{"compound": "NaInSi₂O₆", "space_group": "C2/c, #15", "method": "GGA-PBEsol", "volume [Å³ per atom]": 12, "lab value": "volume = 11.59 Å³/atom (diffraction)"}
{"compound": "ordered Si₀.₅Ge₀.₅S₂", "space_group": "I4₁/a, #88", "method": "LDA", "hole mass (harmonic mean over directions) [m_e]": 0.916}
{"compound": "La₃In₂Ga", "space_group": "P3̄m1, #164", "method": "r2SCAN+SOC", "density of states within about 0.2 eV of the Fermi level [states/eV per atom]": 0.462}
{"compound": "TiNbWRu", "space_group": "Pmmm, #47", "method": "GGA-PBEsol", "density of states within about 0.4 eV of the Fermi level [states/eV per atom]": 0.611}
{"compound": "Nb₃VO₁₀", "space_group": "Pm, #6", "method": "rev-vdW-DF2", "mean electron mass [electron masses]": 1.20}
{"compound": "ScPdGa", "space_group": "Pnma", "system": "(001) surface, 11.2 Å film", "method": "r2SCAN+SOC", "density of states within about 0.2 eV of the Fermi level [states/eV per atom]": 0.738}
{"compound": "Ba₃FeO₄", "space_group": "R3̄c, #167", "system": "substitutional Ga impurity at the Fe site, 1 out of 4", "method": "r2SCAN+rVV10", "largest spin moment on one atom [μB]": 3.218}
{"compound": "ordered Sn₀.₁₂₅Si₀.₈₇₅C", "space_group": "Fmm2, #42", "system": "substitutional In impurity at the Si site (site 1 of 3), 1 out of 14", "method": "HSE06", "remark": "doubtful: the run may have ended in a false, metastable or unconverged electronic or spin state", "computed widest gap near the Fermi level [eV]": 1.327, "net spin moment of the cell [μB]": 0.000, "largest spin moment on one atom [μB]": 0.000}
{"compound": "ordered GeTe₀.₇₅Se₀.₂₅", "space_group": "Pm3̄m, #221", "method": "rev-vdW-DF2", "volume [Å³ per atom]": 26}
{"compound": "V3Ni", "space_group": "Pm-3n", "system": "Pb substituting for Ni, 1 in 8", "method": "mBEEF", "remark": "doubtful: it includes the strain energy of another functional's geometry", "substitution energy [eV]": 2.2}
{"compound": "BeZnSe₂(100) surface", "space_group": "Pmn2₁, #31", "system": "9.5 Å thin film", "method": "HSEsol", "electron affinity [eV]": 3.2}
{"compound": "TaMo₃Se₇Te", "space_group": "P1, #1", "system": "substitutional P impurity at the Se site (site 1 of 7), 1 out of 14", "method": "GAM", "remark": "doubtful: it includes the strain energy of another functional's geometry", "substitution energy [eV]": 1.0}
{"compound": "Fe₅CoNi₄(110) surface", "space_group": "P4/mmm, #123", "system": "3.5 Å thin film", "method": "r2SCAN+rVV10", "work function [eV]": 4.6}
{"compound": "cassiterite (SnO₂)", "system": "substitutional Ti impurity at the Sn site, 1 out of 8", "method": "DD-PBE0", "computed widest gap near the Fermi level [eV]": 4.161, "computed gap between filled and empty levels [eV]": 4.161, "lab value": "undoped SnO2 (P42/mnm): band gap = 3.6 eV (300 K, optical)"}
{"compound": "Sr₄RuGaO₈", "space_group": "Cmmm, #65", "system": "neutral native Sr interstitial, supercell size: 28 atoms, reference: pure elements", "method": "HSE06", "remark": "not the ground state; doubtful: it includes the strain energy of another functional's geometry", "defect formation energy [eV]": 1.1}
{"compound": "ordered Cd₀.₂₅Hg₀.₂₅Zn₀.₅Se", "space_group": "Pm, #6", "system": "neutral missing Se atom (next to 2 Cd, 1 Hg and 1 Zn), supercell size: 32 atoms, reference: pure elements", "method": "SevenNet-0+D3(BJ) (machine-learned potential)", "defect formation energy [eV]": 1.4}
{"compound": "Y₃Sb", "space_group": "P1, #1", "system": "neutral missing Y atom (14-fold site), in the yttrium-rich limit, using a cell of 32 atoms", "method": "r²SCAN", "defect formation energy [eV]": 2.2}
{"compound": "La₄Sb₃O₄", "space_group": "C2, #5", "method": "GGA-PBEsol", "density of states within about 0.4 eV of the Fermi level [states/eV per atom]": 0.184}
{"compound": "D022 TiAl₃", "system": "substitutional Sb impurity at the Al site (site 1 of 2), 1 out of 27", "method": "HSE06", "density of states within about 0.4 eV of the Fermi level [states/eV per atom]": 0.294}
{"compound": "Mg14InGa", "space_group": "P4/mmm", "system": "neutral Mg vacancy (site 3 of 5), 64-atom cell", "method": "r2SCAN+SOC", "remark": "doubtful", "density of states within about 0.4 eV of the Fermi level [states/eV per atom]": 0.350}
{"compound": "thortveitite-type Mn2P2O7", "space_group": "C2/m", "method": "DSH", "remark": "not the ground state", "computed widest gap near the Fermi level [eV]": 6.900, "computed gap between filled and empty levels [eV]": 6.900, "largest spin moment on one atom [μB]": 4.524}
{"compound": "Rb₂KV₃Cl₁₈", "space_group": "Imm2, #44", "method": "HSE06", "computed band gap [eV]": 1.9}
{"compound": "LiYbPb", "system": "(112̄0)-oriented film, thickness ≈ 10 Å, Au substituted for the outermost Li", "method": "BEEF-vdW", "remark": "4f levels left out", "computed band gap [eV]": 0.0}
{"compound": "ZnTiF6", "space_group": "P-31c", "system": "V substituting for Ti, 1 in 6", "method": "r2SCAN+D3(BJ)-ATM", "net spin moment of the cell [μB]": 1, "largest spin moment on one atom [μB]": 0.870}
{"compound": "Ti3Ni3Ge2Si", "space_group": "P-62m", "method": "HSE06", "computed band gap [eV]": 0.0}
{"compound": "Zr₂Ta₄C₅Si", "space_group": "Pm, #6", "system": "neutral missing C atom (site 4 of 5), supercell size: 24 atoms, reference: pure elements", "method": "PET-OMAD-S (machine-learned potential)", "defect formation energy [eV]": 1.6}
{"compound": "CaScS2", "space_group": "R-3m", "system": "Cd substituting for Ca, 1 in 7", "method": "HSE06", "density of states within about 0.4 eV of the Fermi level [states/eV per atom]": 0.366}
{"compound": "CaMg₅Ga₂", "space_group": "Immm, #71", "system": "substitutional Si impurity at the Ga site, 1 out of 6", "method": "AM05", "density of states within about 0.4 eV of the Fermi level [states/eV per atom]": 0.381}
{"compound": "Co₂GaGe(110) surface", "space_group": "Fm3̄m, #225", "system": "8.1 Å thin film", "method": "HSE12s", "net moment [μB per atom]": 0.9}
{"compound": "CuHg₂AlS₄", "space_group": "I4̄, #82", "system": "substitutional In impurity at the Hg site (site 2 of 2), 1 out of 10", "method": "HLE16", "computed widest gap near the Fermi level [eV]": 1.289, "computed gap between filled and empty levels [eV]": 0.000}
{"compound": "Li4Ba2Cd4Si3Ge", "space_group": "Cm", "method": "GGA-PBEsol", "energy of formation [eV per atom]": -0.4}
{"compound": "rock-salt SnTe", "space_group": "Fm3̄m, #225", "system": "substitutional S impurity at the Te site, 6.25% S substitution", "method": "r2SCANh", "computed widest gap near the Fermi level [eV]": 0.485, "lab value": "undoped SnTe (NaCl type, Fm-3m): band gap = 0.18 eV (at L)"}